{"compound": "YPtAl intermetallic", "space_group": "No. 62", "method": "DFT (r2SCAN)", "calculated bandgap energy [eV]": 0.00}
{"compound": "Zr10N8H", "space_group": "No. 2", "method": "DFT (r2SCAN)", "net magnetic moment μ [μB per atom]": 0.00}
{"compound": "TiNi6Zn5 intermetallic", "space_group": "No. 65", "method": "DFT (r2SCAN)", "elastic shear modulus [GPa]": 68, "elastic modulus [GPa]": 181}
{"compound": "Cs2Bi2O5 (cesium bismuth oxide)", "space_group": "No. 74", "system": "(100) surface", "method": "DFT (r2SCAN)", "surface energy σ [J m⁻²]": 0.24}
{"compound": "AgVTeO6", "space_group": "P-31c", "method": "the study of doping limits (r2SCAN, against HSE06's band edges)", "Fermi-level limit for hole doping, measured upward from the top of the valence band [eV]": 1.43}
{"compound": "BaGa2SiS6", "space_group": "No. 1", "method": "DFT (r2SCAN)", "ρ_calc [g/cm^3]": 3.55, "signed distance to the hull of all other phases (positive above) [meV/atom]": -13, "cohesion energy [eV/atom]": 4.22, "observed": "BaGa2SiS6 (trigonal, R3): density 3.622 g/cm³ (calculated from lattice parameters, X-ray)"}
{"compound": "Na24Er7LuBr48 (sodium erbium lutetium bromide)", "space_group": "No. 2", "method": "r2SCAN+rVV10", "remark": "4f levels left out", "calculated bandgap energy [eV]": 5.02}
{"compound": "Zr3TiZn4 intermetallic", "space_group": "No. 123", "system": "(104) surface", "method": "DFT (r2SCAN)", "surface energy σ [J m⁻²]": 1.89}
{"compound": "TiRhSi (titanium rhodium silicide)", "space_group": "No. 62", "method": "DFT (r2SCAN)", "ρ_calc [g/cm^3]": 6.91, "signed distance to the hull of all other phases (positive above) [meV/atom]": -87, "cohesion energy [eV/atom]": 5.96, "electronic DOS g(EF) [per eV per atom]": 0.84}
{"compound": "Rh6Al19 intermetallic", "space_group": "No. 12", "method": "DFT (r2SCAN)", "remark": "another defect is cheaper", "E_form of the lowest-energy stoichiometric antisite pair [eV]": 0.91}
{"compound": "CaSeO4", "space_group": "I41/a", "method": "r2SCAN, averaged at 300 K, over all directions", "average effective mass of holes [m0]": 7.58}
{"compound": "CoGaGe2 (cobalt gallium germanide)", "space_group": "No. 63", "system": "neutral V_Ga center", "method": "DFT (r2SCAN)", "vacancy-induced Δμ_tot [μB]": 0.00}
{"compound": "Ti5Si3 (titanium silicide)", "space_group": "No. 140", "method": "DFT (r2SCAN)", "cell volume per atom [A^3/atom]": 15.2, "observed": "Ti5Si3 (P63/mcm): volume 15.57 Å³/atom (diffraction)"}
{"compound": "cubic SrTiO3", "space_group": "No. 221", "system": "Co_i center", "method": "r2SCAN, against HSE06's band edges", "energy separation between the deepest defect level and the nearest band edge [eV]": 1.56}
{"compound": "EuGdPd2P2 (europium gadolinium palladium phosphide)", "space_group": "No. 194", "system": "(0001) surface", "method": "DFT (r2SCAN)", "surface energy σ [J m⁻²]": 1.29}
{"compound": "Nb4AlC2 (niobium aluminum carbide)", "space_group": "No. 63", "system": "(130) surface", "method": "DFT (r2SCAN)", "surface energy σ [J m⁻²]": 2.17}
{"compound": "RbLa2Se3", "space_group": "P63/mmc", "method": "DFT (r2SCAN)", "elastic shear modulus [GPa]": 23, "elastic modulus [GPa]": 59}
{"compound": "n = 2 Ruddlesden–Popper Sr3Ti2O7", "method": "DFT (r2SCAN)", "ρ_calc [g/cm^3]": 5.05, "signed distance to the hull of all other phases (positive above) [meV/atom]": -2, "cohesion energy [eV/atom]": 6.28}
{"compound": "DyCuSn", "space_group": "P63mc", "system": "(10-12) surface", "method": "DFT (r2SCAN)", "surface energy σ [J m⁻²]": 1.25}
{"compound": "Zr3Cu3O", "space_group": "Fd-3m", "system": "(211) surface", "method": "r2SCAN+rVV10", "surface energy σ [J m⁻²]": 2.03}
{"compound": "GdMn3V4O12", "space_group": "Im-3", "method": "r2SCAN+rVV10", "cell volume per atom [A^3/atom]": 10.1}
{"compound": "AlBO3", "space_group": "No. 9", "system": "neutral V_O center, O-rich limit", "method": "DFT (r2SCAN)", "E_f [eV]": 5.77}
{"compound": "PbCd6O8 (lead cadmium oxide)", "space_group": "No. 225", "method": "DFT (r2SCAN)", "elastic shear modulus [GPa]": 48, "elastic modulus [GPa]": 127}
{"compound": "SrAu2O4", "space_group": "I41/a", "method": "r2SCAN+U", "Wulff shape elongation": 1.38, "flatness of the minimum-surface-energy crystal shape": 1, "area-weighted mean surface energy from the Wulff construction [J m⁻²]": 1.43, "nanoparticle formation energy (size 5 nm) [eV/atom]": -1.161}